Within r²SCAN+U, ZnFeP₂O₇ (P-1) is found to have a V/N of 11.1 Å3/atom.

MgCdZn2S4 (I-42m) was studied in r²SCAN, where its V/N equals 21.7 Å3/atom.

In₃GeO₆ (Cmc2₁) was studied in r²SCAN, where its V/N equals 12.9 Å3/atom.

Ba₂YNbO₆ (I4/m) was studied in r²SCAN, where its V/N equals 15.1 Å3/atom. In the lab, Ba2YNbO6 (Fm-3m) shows a volume of 14.99 Å³/atom (diffraction).